formula & space group & case & functional & result & lab value \\
\hline
PON & Cc & - & HSE06 & calculated minimum direct band gap 7.01 eV & - \\
YZn3 & Pnma & - & r²SCAN & formation energy per atom -0.41 eV/atom & formation enthalpy -0.4099 eV/atom (powder, 298 K, zinc vapour pressure by dew point) \\
ZnTeSe2 & I-43m & - & r²SCAN & volumetric mass density 4.68 g/cm^3; decomposition energy (negative if stable) 110 meV atom⁻¹; atomisation energy per atom 2.52 eV/atom & - \\
CaMn$_4$O$_5$ & P$\bar{1}$, no. 2 & (212) slab & r2SCAN+U & surface formation energy 0.77 J/m² & - \\